{"formula": "trigonal MnZnTe2", "sg": "P-3m1, no. 164", "xc": "optB88-vdW", "remark": "not the ground state", "theoretical E_g [eV]": 0.00, "experiment": "MnZnTe2 (alloy, F-43m): optical gap 2.0 eV (UV-vis-NIR absorption edge)"}
{"formula": "Ga2Al3P5", "sg": "I-4m2", "xc": "GFN1-xTB (tight binding)", "cell volume per atom [Å³/atom]": 21.8}
{"formula": "orthorhombic YSc2In2N5", "sg": "Imm2, no. 44", "case": "+1.6% biaxial strain parallel to (001)", "xc": "PBEsol", "remark": "without LO-TO splitting", "top zone-centre optical mode [cm^-1]": 583}
{"formula": "Hf2N2S", "sg": "Immm", "xc": "HSE06@PBE", "theoretical E_g [eV]": 3.28}
{"formula": "HfTeSe", "sg": "P3m1", "xc": "r2SCAN+rVV10", "DOS near E_F (about ±0.2 eV) [states/eV per atom]": 0.116}
{"formula": "orthorhombic FeCoB2", "sg": "Pmn21, no. 31", "xc": "PBE", "magnetization M [μ_B/atom]": 0.28}
{"formula": "hexagonal CoPd", "sg": "P-6m2, no. 187", "xc": "PBEsol", "lattice parameter along the a axis [angstrom]": 2.659, "c-axis lattice parameter [angstrom]": 4.191, "crystal density [g/cm^3]": 10.70, "average nearest-neighbor distance ⟨d_NN⟩ [angstrom]": 2.598, "shortest interatomic distance involving Pd [angstrom]": 2.598}
{"formula": "monoclinic ordered Sn0.125Ge0.875S0.25Se0.75", "sg": "Pm, no. 6", "case": "-1.6% biaxial strain parallel to (001)", "xc": "rev-vdW-DF2", "cell volume per atom [Å³/atom]": 22.8}
{"formula": "rhombohedral Li2I3", "sg": "R-3c, no. 167", "case": "under 4 GPa pressure", "xc": "CHGNet 0.3.0 (machine-learned potential)", "cell volume per atom [Å³/atom]": 26.7}
{"formula": "monoclinic BaTiO2S", "sg": "Pm, no. 6", "case": "-1.6% strain applied along the [010] axis", "xc": "LDA", "remark": "doubtful", "effective mass of electrons [m0]": 0.68}
{"formula": "rhombohedral HgNiC2O6", "sg": "R-3, no. 148", "xc": "PBE+U", "lattice parameter along the a axis [angstrom]": 4.867, "c-axis lattice parameter [angstrom]": 16.08}
{"formula": "monoclinic ordered W0.6Mo0.4", "sg": "C2/m, no. 12", "case": "+0.8% biaxial strain parallel to (001)", "xc": "EAM (force field)", "elastic strain energy [meV/atom]": 3.269, "average in-plane normal stress (+ tensile, − compressive) [GPa]": 4.081}